Calculated properties

| compound | space group | system | method | remark | result | lab value |
|---|---|---|---|---|---|---|
| MgZnHf₂O₆ | R3, rhombohedral | -0.5% biaxial strain in the (11-20) plane | PET-OMat-S+D3(BJ) (machine-learned potential) | - | energy relative to the unstrained cell 0.507 meV/atom; mean in-plane stress, positive in tension -1.449 GPa | - |
| layered hexagonal aluminum nitride | P6₃/mmc, hexagonal | started as P63/mmc | PBE | - | theoretical smallest direct gap 3.418 eV | AlN (F-43m): smallest direct gap = 5.93 eV (film, spectroscopic ellipsometry) |
| InAl₅N₆ | Cm, monoclinic | +2.4% biaxial strain in the (100) plane | CHGNet 0.3.0 (machine-learned potential) | - | energy relative to the unstrained cell 9.669 meV/atom; mean in-plane stress, positive in tension 5.590 GPa | - |
| CdZnSn₂O₆ | R3, rhombohedral | -1% uniaxial strain along [11-20] | LDA | - | energy relative to the unstrained cell 0.718 meV/atom; uniaxial stress, positive in tension -1.942 GPa | - |
| TaV₂MoCN₃ | P3m1, trigonal | -2.4% biaxial strain in the (0001) plane | MACE-MPA-0 (machine-learned potential) | - | volume 9.5 Å³/atom | - |
| BaPb₃ | R3̄m, rhombohedral | +0.75% shear strain between [0001] and [11-20] | r²SCAN | - | density of states within about 0.4 eV of the Fermi level 0.478 states/eV per atom; energy relative to the unstrained cell 0.114 meV/atom; shear stress 0.139 GPa | - |
| cubic BaFeO3 | Pm-3m | - | MS2 | - | volume 12.0 Å³/atom | BaFeO3 (R3m): volume = 13.08 Å³/atom (293 K, diffraction) |
| YScAlN₃ | P3m1, trigonal | - | PBEsol | - | elastic constant C33 428.6 GPa; elastic constant C44 123.3 GPa; Poisson's ratio (Hill average) 0.248; longitudinal speed of sound in a polycrystal 8.569 km/s; transverse speed of sound in a polycrystal 4.957 km/s; elastic Debye temperature 731.4 K | - |
| Mn₃Ni₂AgP₃ | Amm2, orthorhombic | - | RPBE | - | net magnetic moment 0.74 μB/atom | - |
| scandium arsenide | F4̄3m, cubic | - | MS2 | - | theoretical smallest direct gap 1.800 eV | - |
| Ga₂TeSe | R3̄m, rhombohedral | -1% biaxial strain in the (11-20) plane | PBEsol | doubtful: the k-mesh, or the interpolation on it, may be too coarse | density of states within about 0.2 eV of the Fermi level 0.393 states/eV per atom | - |
| LaBiAl₂O₆ | R32, rhombohedral | +3% biaxial strain in the (0001) plane | PBEsol | - | energy relative to the unstrained cell 24.38 meV/atom; mean in-plane stress, positive in tension 11.74 GPa | - |
| Na₂FeO₃ | Cmc2₁, orthorhombic | +0.5% biaxial strain in the (001) plane | PBEsol | - | net magnetic moment 0.00 μB/atom | - |
| TaVCSn | Pmm2 | on the lattice of GeVCSn | LAK | - | density of states within about 0.2 eV of the Fermi level 0.684 states/eV per atom; mean Fermi velocity 1.924 10⁵ m/s | - |
| TiNbMo2 | Imm2 | +0.8% uniaxial strain along [100] | r²SCAN | - | lattice constant a 3.213 Å; lattice constant b 4.431 Å; lattice constant c 9.197 Å; density 8.437 g/cm³; mean distance to the nearest neighbour 2.712 Å; shortest distance from Ti to its first shell of neighbours 2.739 Å | - |
| Mg₅HgSe₂Te₄ | P3m1, trigonal | - | PBE | - | volume 32.2 Å³/atom | - |